Compound, Space group, System, Method, Electron work function [eV], lab value
ScIn₂Se₄(0001) slab, "R3̄m, no. 166", -, r2SCAN+rVV10, 3.95, -
CeIrGe(210) slab, "Pnma, no. 62", -, r2SCAN, 3.23, -
CdI2-type nickel ditelluride(0001) slab, -, no spin, vdW-DF-cx, 4.73, "work function 4.5 eV (single crystal, (0001) face, 300 K, low-energy cutoff in two-photon photoemission)"
NaHf₃N₄(021) slab, "Cmmm, no. 65", -, r2SCAN, 2.24, -
V₂Cu(012) slab, "P2₁/m, no. 11", -, r2SCAN, 4.21, -
MgPdIn₃(101̄) slab, "P2₁/c, no. 14", -, r2SCAN+rVV10, 4.03, -
Hf₂Be₂Tl(201) slab, "P4/mbm, no. 127", -, r2SCAN, 4.19, -
yttrium hexaboride (YB₆), "Pm3̄m, no. 221", (211) facet, r2SCAN, 4.42, YB6 (Pm-3m): work function 2.22 eV (thermionic emission)
Zr2ZnSb3, P-4m2, (001) surface, r2SCAN, 4.59, -
Zr₅Rh₂In₄(130) slab, "Pbam, no. 55", -, r2SCAN, 4.03, -
La₁₃Ga₂(12̄1) slab, "P1̄, no. 2", -, r2SCAN, 3.07, -
Nb₄CrSi₃(210) slab, "I4/mcm, no. 140", -, r2SCAN, 4.29, -